First-principles data

Crystal	Space group	Case	Theory	Remark	Volume [Å³ per atom]	expt.
NiAu4Ag	P4/mmm	-	EAM (force field)	-	16.0	-
ordered Hg0.5Zn0.5Te	I-42d	at 4.5 GPa	HSE06	-	29.4	-
AlNbO4	Cmmm	-	LDA	-	10.1	-
Cd2MnS3	P63mc	-	r2SCAN	not the ground state	24.3	-
RuIrAu2	I-4m2	-	SevenNet-0 (machine-learned potential)	-	16.0	-
cubic GaAs	-	+1.2% uniaxial strain along [111]	PBEsol	-	22.9	unstrained GaAs (F-43m): volume = 22.59 Å³/atom (diffraction)
YSc2AlN4	R-3m	-	HSE06	-	11.3	-
Ta3Mo3Ge2Si	P-62m	-	PBEsol	-	15.4	-
MgCdZn2Se4	Amm2	-	r2SCAN	-	25.1	-
cubic BaMoO3	-	-	r2SCAN	-	13.2	-
CaTi2Ir2	I4/mmm	-	PET-OMat-S (machine-learned potential)	-	19.7	-
MgHg2SeTe2	P3m1	-	PBE0	-	32.7	-
NbPd	P4/mmm	-	PBEsol	-	15.8	-
CaSnSSe	Pmm2	-	PBEsol	-	24.6	-
ordered In0.5Al0.5Sb	R3m	-	LDA	-	31.3	-
Co4N	Pm-3m	-1.5% biaxial strain in the (111) plane	r²SCAN+rVV10	-	10.0	-
Ca2CuAl7	P4mm	-	PBEsol	-	19.5	-
LiZrRhGe	F-43m	-	WC	-	14.9	-
ordered BeS0.2Te0.8	Imm2	-	MACE-MPA-0 (machine-learned potential)	-	21.3	-
Ti3Si4C7	R3m	-1% biaxial strain in the (10-10) plane	PET-OMat-S (machine-learned potential)	-	11.5	-
LaZrTaO6	P-31c	-	PBEsol	-	14.2	-
BaLa2O4	Fd-3m	-	r²SCAN+D3(BJ)-ATM	-	20.5	-
Mn3Si	Fm-3m	-	PBEsol	doubtful	10.8	volume = 11.67 Å³/atom (diffraction)
Zr2N2O	I4/mmm	-0.8% biaxial strain in the (001) plane	LAK	-	18.0	-
W3Rh5	Amm2	-	PET-MAD-S 1.6 (machine-learned potential)	-	14.4	-
Hf2InC MAX phase	-	-	vdW-DF-cx	-	17.3	-
Mg3HgSe4	R-3m	-	BEEF-vdW	-	22.3	-
ordered CsSn0.5Ge0.5FBr2	Pm	-	HSE06	-	32.4	-
TiNbMoCu	F-43m	-0.5% biaxial strain in the (001) plane	r2SCAN	-	15.5	-
Ba6ZrSe6S2	I4/mmm	-	PBEsol	-	34.6	-
PbFe2I6	C2/m	-	rVV10	-	36.0	-
Cs3Au2I	P4/mmm	-	MACE-MPA-0+D3(BJ) (machine-learned potential)	-	40.5	-